DFT results

r2SCAN predicts that HoPr3O6 (Ia-3) has an average volume per atom of 17.0 Å³ per atom.
r2SCAN+rVV10 gives GaMg2SbN4 (Pc) an average volume per atom of 12.8 Å³ per atom.
r2SCAN predicts that Ba3Nb5O15 (P4/mbm) has an average volume per atom of 13.8 Å³ per atom.
PBEsol predicts that Bi2SrO6 (P-31m) has an average volume per atom of 16.0 Å³ per atom. In the lab, Bi2SrO6 (P-31m) shows a volume of 15.77 Å³/atom (diffraction).
r2SCAN+rVV10 gives RhOsSc2 (Fm-3m) an average volume per atom of 16.3 Å³ per atom.
HSE06+D3 gives InGeTe3 (R-3) an average volume per atom of 29.5 Å³ per atom.
r2SCAN predicts that KAlO2 (Fd-3m) has an average volume per atom of 15.9 Å³ per atom. In experiments on KAlO2 (Pbca), the volume is 14.35 Å³/atom (300 K, diffraction).
r2SCAN+rVV10 predicts that Ta5Sb4 (I4/m) has an average volume per atom of 20.8 Å³ per atom. As measured, it has a volume of 20.62 Å³/atom (293 K, diffraction).